Simulation summary

| Formula | Space group | System | Method | Average volume per atom [Å^3/atom] | measured |
|---|---|---|---|---|---|
| Ba3SrTaNbSe9 | P3m1 | - | DFT (PBEsol) | 30 | - |
| nickel disilicide | Fm-3m | biaxial ε_∥ = +1.5%, (110) plane | TPSS | 13 | unstrained NiSi2 (Fm-3m): volume 13.17 Å³/atom (diffraction) |